Computed values

Within HSE06@PBE, B1 CsF (biaxially strained by -1% in the (001) plane) is found to have a calculated energy gap of 7.43 eV. As measured, unstrained CsF (Fm-3m) has a band gap of 9.8 eV (single crystal, direct).
Within hybrid DFT (HSE06), rhombohedral Al4C3 is found to have a calculated energy gap of 2.19 eV. In the lab, it shows a band gap of 2.0 eV (approximate value).
Within DFT-PBEsol, Mo2PbSrO8 (I-4) is found to have a calculated energy gap of 2.90 eV.
hcp Lu (biaxially strained by +3% in the (0001) plane) was studied in DFT-PBEsol, where its calculated energy gap equals 0.00 eV. Experiment gives unstrained Lu (P63/mmc) a band gap of 0 eV (a metal, no gap).
Within DFT (r2SCAN), TlCa (R-3m) is found to have a calculated energy gap of 0.00 eV.
Within DFT (r2SCAN), CdTe (biaxially strained by +1.2% in the (001) plane) is found to have a calculated energy gap of 1.07 eV. As measured, unstrained CdTe (F-43m) has a band gap of 1.5 eV (bulk).
Within DFT-PBE, calcite-type GaBO3 is found to have a calculated energy gap of 3.62 eV.
GaP (under 8 GPa) was studied in GW (G0W0 from PBE), where its calculated energy gap equals 2.04 eV. Experiment gives GaP (zinc blende, F-43m) at ambient pressure a band gap of 2.26 eV (indirect).
Within DFT-PBEsol, white tin (Sn) (+2.4% biaxial strain parallel to (001), zero out-of-plane strain) is found to have a calculated energy gap of 0.00 eV. In the lab, unstrained Sn (I41/amd) shows a band gap of 0 eV (a metal, no gap).
Within DFT (LDA), GaAl2P2As (P3m1) (+3% biaxial strain in the (0001) plane, other dimensions held) is found to have a calculated energy gap of 1.07 eV.
Within PBE0, Al2InN3 (P3m1) (in the GaAl2N3 lattice) is found to have a calculated energy gap of 3.48 eV.
rock-salt CsI was studied in GW (G0W0 from PBE), where its calculated energy gap equals 6.23 eV. As measured, CsI (Pm-3m) has an optical gap of 5.88 eV (9 K, three-photon spectroscopy).
Within DFT (LDA), cubic Mg2Ge is found to have a calculated energy gap of 0.41 eV. As measured, it has a band gap of 0.57 eV.
Within PBE0@PBE, AlGaN2 (R3m) (biaxially strained by -0.8% in the (0001) plane) is found to have a calculated energy gap of 4.74 eV.
Within DFT (r2SCAN), CuScO2 (R-3m) is found to have a calculated energy gap of 1.33 eV. When CuScO2 (phase not stated) is measured, the optical gap is 3.3 eV.
Within LDA (VWN), InSc3N4 (R-3m) is found to have a calculated energy gap of 0.56 eV.